Calculated properties

EAM (force field) predicts that Cu3Ag [P63/mmc] has a V/N of 13.6 Å³/atom.
GGA-PBEsol predicts that Ir3Co3Cr2 [Fmmm, No. 69] (uniaxial strain ε = +0.75% along [100]) (remark: doubtful) has a maximum first-shell Cr–neighbour separation r_max of 2.586 Å and a mean strain normal to the load axis of -0.195 %.
GGA-PBEsol gives CoLa2PbSrTe2O12 [R3, No. 146] a V/N of 13.0 Å³/atom.
r²SCAN predicts that Pb5TeSe4 [C2/m, No. 12] (pressure: 3 GPa) has a lattice parameter a of 14.38 Å, a lattice parameter b of 4.342 Å, a unit-cell edge length c of 10.63 Å, a calculated density of 8.505 g/cc, a mean NN distance of 3.037 Å and an average Pb-site bond length (6 nearest neighbors) of 3.070 Å.
r²SCAN predicts that CuAgCl6 [R-3, No. 148] has a formation energy from the elements of -0.32 eV per atom.
HSE predicts that MgPb4S3Se2 [I4mm, No. 107] ([100]–[001] shear strain: +3%) (remark: doubtful: the cells may differ in a second way, such as a distortion that only some of them made, so their differences needn't come from the stated change) has a mean NN distance of 2.740 Å, a shortest Pb–neighbor distance in the first coordination shell of 2.794 Å and a maximum first-shell Pb–neighbour separation r_max of 3.393 Å.
PET-OMAD-S (machine-learned potential) gives PbGe2Si5 [Pmm2] a formation energy from the elements of 0.16 eV per atom.
HSE gives cubic perovskite cesium magnesium fluoride (initial space group P4/mbm) a V/N of 14.9 Å³/atom.
mTASK gives α-Ti3C2Si a computed E_g of 0.00 eV. Experimentally, it has a band gap of 0 eV (a metal, no gap).
BEEF-vdW predicts that Co3Pt2 [P-3m1] has a magnetic moment of 1.08 μB/atom.
r²SCAN gives Bi2TiHf3As2 [P-3m1, No. 164] (P-3m1 atomic arrangement with 50% mixed pairs) a V/N of 21.8 Å³/atom.
HSE predicts that Al6NiRhCo4 [Imm2, No. 44] (uniaxial strain ε = -1% along [001]) has a magnetic moment of 0.29 μB/atom.